Simulation summary

Experimentally, Li2AgAl (F-43m) has a volume of 16.00 Å³/atom (diffraction). Li2AgAl [F-43m] was studied in LAK, where its mean atomic volume equals 16.0 Å³ per atom.
Co4InBi [P-6m2] was studied in SevenNet-0 (machine-learned potential), where its mean atomic volume equals 14.6 Å³ per atom.
Within GGA-PBE, tetragonal W2F5 [P4/mmm, tetragonal] is found to have a mean atomic volume of 18.5 Å³ per atom.
When HfO2 (P21/c) is measured, the volume is 11.53 Å³/atom (diffraction). Within MACE-MPA-0+D3(BJ) (machine-learned potential), HfO2 [P42/nmc] is found to have a mean atomic volume of 11.0 Å³ per atom.
Within MACE-MPA-0 (machine-learned potential), rhombohedral BiK4PCl12 [R-3m, rhombohedral] is found to have a mean atomic volume of 31.3 Å³ per atom.
Experiment gives SrTiO3 (Pm-3m) at ambient pressure a volume of 11.91 Å³/atom (diffraction). cubic SrTiO3 [Pm-3m] (at 16 GPa) was studied in PET-MAD-S 1.6 (machine-learned potential), where its mean atomic volume equals 11.0 Å³ per atom.
Ni3Ag3Sn2 [Amm2] (-1% biaxial strain in the (001) plane) was studied in PET-OMat-S (machine-learned potential), where its mean atomic volume equals 16.0 Å³ per atom.
When Ti (P63/mmc) is measured, the volume is 17.66 Å³/atom (diffraction). Within PW91, Ti [Fm-3m] is found to have a mean atomic volume of 17.4 Å³ per atom.
spinel Ti2MgO4 (-0.8% biaxial strain in the (001) plane) was studied in GGA-PBEsol, where its mean atomic volume equals 10.6 Å³ per atom.
Experimentally, unstrained ScN (Fm-3m) has a volume of 11.46 Å³/atom (diffraction). rock-salt ScN [Fm-3m, cubic] (-3% biaxial strain in the (001) plane) was studied in BLYP, where its mean atomic volume equals 11.3 Å³ per atom.
rock-salt InSe [Fm-3m] was studied in GGA-PBE, where its mean atomic volume equals 26.0 Å³ per atom.
Experimentally, unstrained ZnLiPO4 (Cc) has a volume of 11.97 Å³/atom (diffraction). Within PET-OMat-S (machine-learned potential), tetragonal ZnLiPO4 [I-4, tetragonal] (-2% uniaxial strain along [001]) is found to have a mean atomic volume of 12.3 Å³ per atom.
monoclinic GeCO4 [P21, monoclinic] was studied in PBE+D3, where its mean atomic volume equals 10.6 Å³ per atom.
orthorhombic Al8Cu3Ru [C222, orthorhombic] was studied in PET-MAD-S 1.6 (machine-learned potential), where its mean atomic volume equals 14.9 Å³ per atom.
Measurements on RbI (Fm-3m) find a volume of 49.47 Å³/atom (diffraction). NaCl-type RbI was studied in rSCAN, where its mean atomic volume equals 50.8 Å³ per atom.
tetragonal Al2CuCo [P4/mmm, tetragonal] (at 7.5 GPa) was studied in GGA-PBEsol, where its mean atomic volume equals 11.5 Å³ per atom.
As measured, TiO2 (P42/mnm) at ambient pressure has a volume of 10.41 Å³/atom (diffraction). Within GGA-PBE, tetragonal TiO2 [P42/nmc, tetragonal] (at 4 GPa) is found to have a mean atomic volume of 9.9 Å³ per atom.
In the lab, ZrPbO3 (Amm2) shows a volume of 14.36 Å³/atom (diffraction). orthorhombic ZrPbO3 [Amm2, orthorhombic] was studied in MACE-MPA-0 (machine-learned potential), where its mean atomic volume equals 15.3 Å³ per atom.
trigonal NiWMo [P3m1, trigonal] was studied in PET-OMat-S (machine-learned potential), where its mean atomic volume equals 14.6 Å³ per atom.
Within GGA-PBEsol, tetragonal AgIn2Sr [P4/mmm, tetragonal] is found to have a mean atomic volume of 24.7 Å³ per atom.
Within PET-OMat-S (machine-learned potential), monoclinic SrEuO2 [P2/m, monoclinic] (+3.6% uniaxial strain along [001]) is found to have a mean atomic volume of 17.4 Å³ per atom.
triclinic ZrSi2GeO8 [P-1, triclinic] (at 12 GPa) was studied in GGA-PBEsol, where its mean atomic volume equals 8.9 Å³ per atom.
Within GGA-PBEsol, hexagonal HfCa3CAs2 [P-6m2, hexagonal] is found to have a mean atomic volume of 23.5 Å³ per atom.
Within RPBE, RuPdIrSi6 [P3m1] is found to have a mean atomic volume of 15.9 Å³ per atom.